At the BEEF-vdW level, rock-salt lanthanum monophosphide in Fm$\bar{3}$m shows an atomic volume of 27.9 Å^3/atom. When LaP (Fm-3m) is measured, the volume is 27.18 Å³/atom (diffraction). At the HSE06 level, Pb7O4(BO3)Br3 in C2/c shows an a-axis length of 16.755 angstrom, a unit-cell edge length b of 8.932 angstrom, a unit-cell parameter c of 21.793 angstrom and a unit-cell angle β of 98.64 degrees. According to revPBE+D3, Cd$_{4}$As$_{2}$I$_{3}$ in Pa$\bar{3}$ has a calculated minimum direct band gap of 1.58 eV. According to rVV10, Mn$_{3}$Al$_{2}$Si$_{3}$O$_{12}$ garnet has an atomic volume of 10.1 Å^3/atom. In experiments on it, the volume is 9.79 Å³/atom (261 K, diffraction). According to PBE+D3, wurtzite cuprous hydride has an a-axis length of 2.809 angstrom and a unit-cell parameter c of 4.494 angstrom. Measurements on it find a = 2.89, c = 4.61 Å (wurtzite, X-ray and neutron diffraction). At the B3LYP level, cubic SrF2 in Fm-3m shows a top Γ-point phonon frequency ν$_{max}$ with the long-range dipole-dipole (LO-TO) correction of 376 cm^-1 and a Γ-point LO phonon wavenumber of 376 cm^-1. As measured, it has a zone-centre LO phonon of 391 cm⁻¹ (fluorite, single crystal, infrared). At the vdW-DF3-opt2 level, tetragonal CsPb2Br5 in I4/mcm shows a calculated minimum direct band gap of 3.16 eV. According to BEEF-vdW, half-Heusler ZrCoSb has a longitudinal elastic wave velocity of 5.44 km s⁻¹, a transverse speed of sound of 3.11 km s⁻¹ and a characteristic Debye temperature Θ of 384 K. Experiment gives ZrCoSb (F-43m) a longitudinal speed of sound of 5.623 km/s, a transverse speed of sound of 3.123 km/s (polycrystal, 96% dense, ultrasonic pulse-echo) and a Debye temperature of 399 K (from elastic constants, from measured speeds of sound). At the B3LYP level, rock-salt europium monoselenide in Fm$\bar{3}$m shows a formation energy of -2.31 eV per atom. As measured, EuSe (Fm-3m) has a formation enthalpy of -392.5 kJ/mol, or -2.034 eV/atom. At the revPBE level, perovskite potassium trifluoromagnesate shows a calculated band gap of 6.87 eV. At the PBEsol level, NaCl-type potassium iodide shows a top Γ-point phonon frequency ν$_{max}$ with the long-range dipole-dipole (LO-TO) correction of 135 cm^-1 and a Γ-point LO phonon wavenumber of 135 cm^-1. In the lab, it shows a zone-centre LO phonon of 139 cm⁻¹ (rock-salt, single crystal, from assignment of second-order Raman spectra). At the BLYP level, LuFe2O4 in R-3m shows a m$_{spin}$(Fe) of 3.36 μB. According to MS2, B1 rubidium chloride has a calculated band gap of 5.51 eV. Experimentally, it has a band gap of 8.5 eV (rock salt, mostly low-temperature values). At the r²SCAN+D3 level, PbBi$_{2}$S$_{4}$ in Pnma shows an elastic constant C$_{33}$ of 74.8 GPa, an elastic constant C$_{44}$ of 38.9 GPa and an elastic constant C$_{66}$ of 22.6 GPa. According to r²SCANh, chalcopyrite cadmium tin diphosphide in I$\bar{4}$2d has a calculated band gap of 1.28 eV. When CdSnP2 (I-42d) is measured, the band gap is 1.2 eV. According to r²SCAN+D4, monoclinic potassium lutetium double tungstate has a top Γ-point phonon frequency ν$_{max}$ with the long-range dipole-dipole (LO-TO) correction of 948 cm^-1. According to r2SCAN, BaY$_{2}$ZnO$_{5}$ in Pnma (cell and ions relaxed in r2SCAN+rVV10) (remark: of the electrons alone, at long wavelengths) has an optical index n of 2.05 and a birefringence of 0.0211. At the RPBE level, omeiite (OsAs2) in Pnnm shows an a-axis length of 5.497 angstrom, a unit-cell edge length b of 6.281 angstrom and a unit-cell parameter c of 3.069 angstrom. Experiment gives it a = 5.406, b = 6.175, c = 2.994 Å (298 K, diffraction, on the paper's own axes). At the PBE level, orthorhombic zinc monoantimonide shows a compression modulus of 47 GPa. When it is measured, the bulk modulus is 54.75 GPa (single crystal, 300 K, Hill average of ultrasonic elastic constants). According to G₀W₀@HSE06, Pb$_{3}$(B$_{3}$O$_{7}$)(NO$_{3}$) in Pnma (geometry: r2SCAN) has a calculated minimum direct band gap of 6.06 eV. At the B3LYP level, chromium tetraphosphide (CrP$_{4}$) in C2/c shows a formation energy of -0.22 eV per atom. At the r²SCANh level, RTA (RTA) shows an electronic dielectric constant of 3.37. At the PBEsol level, rutile nickelous fluoride shows an atomic volume of 10.9 Å^3/atom. Experiment gives NiF2 (P42/mnm) a volume of 11.11 Å³/atom (diffraction). At the RPBE level, schafarzikite (FeSb$_{2}$O$_{4}$) shows a formation energy of -1.06 eV per atom.